First-principles data

Pd3In [Pm-3m], Cr substituting for In, 1 in 8 by GGA-PBEsol -> substitution energy 1.54 eV
Ba2Ti3Se8 [C2/m], (110) surface, 19.8 Å film by MACE-MPA-0 (machine-learned potential) -> surface formation energy 0.16 J/m²
AgAu2In2 [Pmmn], neutral Va_In (10-fold site), relative to the pure elements, supercell of 30 atoms by PET-OMat-S (machine-learned potential) -> formation energy 1.00 eV
AuAg3 [Cmcm], (001) surface, 9.4 Å film by TM (remark: doubtful: it includes the strain energy of another functional's geometry) -> surface formation energy 1.17 J/m²
La5Pb3Sb [P63/mcm], neutral Va_Pb, 36 atoms/cell by r2SCAN+SOC -> density of states within about 0.4 eV of the Fermi energy 0.823 states/eV per atom
cubic dimagnesium germanide, Ta_Mg, 1 out of 32 by vdW-DF (remark: doubtful: the moment doesn't fit the electron count, so bands are partly filled on this k-mesh) -> computed widest gap in the density of states around EF 0.407 eV, computed gap between the highest occupied and lowest unoccupied levels 0.000 eV; vs experiment: undoped Mg2Ge (Fm-3m): band gap = 0.54 eV (polycrystal)
Sc5N4 [R-3m] by HLE17 -> density of states within about 0.4 eV of the Fermi energy 0.387 states/eV per atom
Nb2Si2V [P4/mbm] by GGA-PBEsol -> density of states within about 0.4 eV of the Fermi energy 0.679 states/eV per atom
MoNb3Ru2(010) slab [Cmmm], film thickness 13.4 Å by HSE -> computed E_gap 0.00 eV
InMgS4Sc [Imma], Se_S (next to 1 In, 2 Mg and 1 Sc), 1 out of 16 by GW (G0W0 from HSE06) -> computed widest gap in the density of states around EF 1.987 eV, computed gap between the highest occupied and lowest unoccupied levels 1.987 eV
LaSc2Al2 [P4/mbm], (100) surface, 4.3 Å film by r2SCAN+D3(BJ)-ATM+SOC -> WF 3.82 eV
Ge2Si3Sn [I-4m2] by r²SCAN -> length of lattice vector a 4.019 Å, unit-cell edge length c 17.17 Å